With r2SCAN, we obtain for PtCuAl2 (Fm-3m) a K0 of 173 GPa. With DD-PBE0, we obtain for AlBN2 (R3m) (+2% biaxial strain in the (0001) plane) a theoretical smallest direct gap of 5.687 eV. With HSE06+D3(BJ), we obtain for ZrNb2ReS8 (P3m1) (+0.8% biaxial strain in the (0001) plane) a theoretical band gap of 0.00 eV. With HSE06, we obtain for monoclinic Cu2ZnSiS4 (copper zinc silicon sulfide) (#7) an average volume per atom of 18.4 Å³/atom. As measured, Cu2ZnSiS4 (Pmn21) has a volume of 18.26 Å³/atom (296 K, diffraction). Calculations on tetragonal NiCo2Ti (#123) with LDA yield a theoretical band gap of 0.00 eV. Calculations on cubic SnIrMn2 (#216) with r2SCAN (remark: not the ground state) yield a density ρ of 10.86 g/cc, an average nearest-neighbor distance ⟨dNN⟩ of 2.754 Å, a lattice parameter a of 6.361 Å and a mean Ir-site bond distance (CN = 8) of 2.754 Å. With r2SCAN, we obtain for tetragonal PdTa (#129) (-3% (001) biaxial strain) a strain perpendicular to the (001) plane of 4.348 %. Calculations on Cu2HgTiS4 (I-42m) with PET-OMAD-S (machine-learned potential) yield a heat of formation of -0.62 eV per atom. With PBEsol, we obtain for Gd3AlC (Pm-3m) (-3.6% biaxial strain in the (001) plane) a net magnetization of 4.24 μB per atom. With HSE06+D3(BJ), we obtain for monoclinic SnSr2I6 (#12) an electron band mass of 0.66 m_0. With rSCAN, we obtain for ScGa2AlN4 (P-4m2) a hole conductivity effective mass (directional harmonic mean) of 0.907 m_0. Calculations on monoclinic Mg3LiSc8 (#8) with PBEsol yield a density of states within about 0.4 eV of the Fermi energy of 1.297 states/eV per atom, a highest Gamma-point phonon wavenumber of the calculated cell of 315.6 cm^-1 and an excess enthalpy over a mechanical mixture of Cmcm Sc2Mg and Cmcm Sc2Li of 3.197 meV atom⁻¹. With PBEsol, we obtain for trigonal Pb3Sn3Si2 (#156) (+1% (0001) biaxial strain) an average volume per atom of 33.2 Å³/atom. Calculations on tetragonal ScNi2Ge2 (#139) with HSE06 yield a lowest zone-center optical phonon frequency (negative if imaginary) of 89.08 cm^-1. With BLYP, we obtain for tetragonal CoRuY4 (#97) a density of states within about 0.4 eV of the Fermi energy of 1.091 states/eV per atom. With PBEsol, we obtain for cubic Ga2Sc6N (#225) (+1% (001) biaxial strain) a ρ(300 K) of 53.5 μΩ·cm.